Computed values

rhombohedral carbon oxysulfide (COS) (space group R3m, No. 160), at 4 GPa by r2SCAN+D3(BJ) -> cell volume per atom 16.1 Å³/atom
orthorhombic mercury(II) oxide, ε_biax = -2.4% in the (010) plane, all other strains zero by HSE06+D3 (remark: doubtful) -> reciprocal of the direction-averaged inverse hole effective mass 1.179 mₑ
L21 MnCo2Si, (111) plane strained biaxially by -1% by DFT-PBEsol -> mean density of states in a window of roughly ±0.2 eV centred on EF 0.300 states/eV per atom, average vF 5.186 10⁵ m/s, spin polarization P close to the Fermi level 96.11 %, largest on-site spin moment 2.921 Bohr magnetons, E_strain 3.554 meV atom⁻¹, mean in-plane normal stress in the tension-positive convention -5.331 GPa; vs experiment: unstrained MnCo2Si (L21, Fm-3m): ordered moment 3.6 μB (for Mn)
Pb5S2Se2Te (space group C2/m) by PET-OMat-S (machine-learned potential) (remark: without LO-TO splitting) -> highest-frequency Γ mode without LO–TO splitting 173 1/cm
orthorhombic Sc3InAl2N6 (space group Amm2, No. 38), [010] axis strained uniaxially by -1.2% by DFT-HSE06 -> cell volume per atom 10.6 Å³/atom
rhombohedral MnB2SiO6 (space group R-3, No. 148) by DFT-PBEsol -> cell volume per atom 8.6 Å³/atom
tetragonal HfTa4C4P (space group I4/mmm, No. 139) by DFT-PBEsol -> mean density of states in a window of roughly ±0.2 eV centred on EF 0.332 states/eV per atom
orthorhombic ZrMo3S8 (space group Imm2, No. 44), (010) plane strained biaxially by +2% by rev-vdW-DF2 -> cell volume per atom 19.3 Å³/atom
hexagonal Hf2ZrV3N6 (space group P-62m, No. 189) by HSEsol -> calculated bandgap 0.00 eV
orthorhombic C2N2Te3 (space group Pnma, No. 62) by DFT (LDA) -> CBM effective mass 0.55 mₑ
hexagonal Ti6MgS2 (space group P-62m, No. 189) by PET-OMat-S (machine-learned potential) -> cell volume per atom 15.8 Å³/atom
SnZnSe2, isolated sheet, in-plane εxx = εyy = +2.4% by DFT (LDA) (remark: doubtful) -> IP 5.73 eV
orthorhombic MgHg4SeTe4 (space group Imm2, No. 44) by DFT-PBEsol (remark: without LO-TO splitting) -> highest-frequency Γ mode without LO–TO splitting 261 1/cm
monoclinic IrCo2PdGa4 (space group C2/m, No. 12), ordered, space group C2/m by HSEsol (remark: doubtful: it includes the strain energy of another functional's geometry) -> energy relative to the R-3m ordering 2.004 meV atom⁻¹
Co2TiSi2 (space group I4/mmm) by DFT-r2SCAN -> bulk modulus B0 196 GPa
Ta2W2Co (space group I4/mmm) by optB88-vdW (remark: not the ground state) -> magnetic moment 0.09 μ_B/atom
monoclinic Pb5SnS6 (space group C2/m, No. 12) by DFT-r2SCAN -> calculated smallest direct gap 0.421 eV
rhombohedral ordered Sn1.5Si1.5C4 (space group R3m, No. 160), at 4.5 GPa by DFT-PBEsol -> mean density of states in a window of roughly ±0.4 eV centred on EF 0.058 states/eV per atom
rhombohedral Ag6Cu (space group R-3, No. 148) by GFN1-xTB (tight binding) -> bulk modulus B0 109 GPa
monoclinic Zn8SeS3Te4 (space group C2, No. 5) by Stillinger-Weber (force field) -> modulus of rigidity (Hill average) 33.99 GPa, polycrystalline Young's modulus (Hill) 90.21 GPa, VRH Poisson's ratio 0.327, speed of sound (longitudinal, polycrystalline) 5.083 km/s, isotropic aggregate VS 2.577 km/s, θD^el 296.1 K
tetragonal IrCoIn2 (space group P4/mmm, No. 123) by MACE-MPA-0 (machine-learned potential) -> min. optical phonon freq. at Γ (imag. as negative) 108.0 1/cm
Mg2NiGaO6 (space group R3), -0.5% biaxial strain in the (0001) plane by DFT-PBEsol -> magnetic moment 0.10 μ_B/atom
tetragonal Mg2HfZrRh2Ga2 (space group P-4m2, No. 115), P-4m2-ordered, unlike-pair fraction 100% by DFT-PBEsol -> mean density of states in a window of roughly ±0.4 eV centred on EF 0.443 states/eV per atom
In2GaAl2N5 (space group I-4m2) by DFT-r2SCAN -> CBM effective mass 0.19 mₑ
cubic calcium hexafluorotitanate (CaTiF6) (space group Fm-3m, No. 225) by GLLB-SC -> calculated bandgap 8.24 eV
monoclinic LaY3Si4 (space group Cm, No. 8), Cm-ordered, unlike-pair fraction 39% by PET-OMAD-S (machine-learned potential) -> energy relative to the Amm2 ordering with 39% unlike pairs -12.48 meV atom⁻¹
monoclinic Ta4ReTe10 (space group Cm, No. 8) by r2SCAN+rVV10 -> ρ 9.018 g cm⁻³, average nearest-neighbor distance 2.752 Å, a 20.24 Å, cell parameter along the b axis 3.654 Å, c 10.96 Å, conventional unit cell angle β 96.57 deg
triclinic Ba4Hg2AsP3 (space group P1, No. 1), P1-ordered, unlike-pair fraction 38% by DFT-HSE06 -> ρ 5.969 g cm⁻³, average nearest-neighbor distance 2.882 Å, a 9.007 Å, cell parameter along the b axis 8.949 Å, c 9.161 Å
Ga5AlP2As4 (space group Pmm2), +3.6% shear strain between [010] and [001] by optB88-vdW -> reciprocal of the direction-averaged inverse hole effective mass 0.147 mₑ
rhombohedral Ba2La2ZnW2O12 (space group R-3, No. 148) by DFT-r2SCAN -> reciprocal of the direction-averaged inverse hole effective mass 2.692 mₑ
NiAs-type scandium monotelluride, shear strain of +2.25% between the [1-100] and [11-20] directions by DFT-r2SCAN -> average nearest-neighbor distance 2.946 Å, smallest first-neighbour distance of scandium 2.946 Å, maximum distance from Sc to its first-shell neighbors 2.961 Å
rhombohedral Ag7Zr6F31 (space group R-3, No. 148), [11-20] axis strained uniaxially by -0.5% by DFT-r2SCAN -> cell volume per atom 12.5 Å³/atom; vs experiment: unstrained Ag7Zr6F31 (R-3): volume 12.61 Å³/atom (diffraction)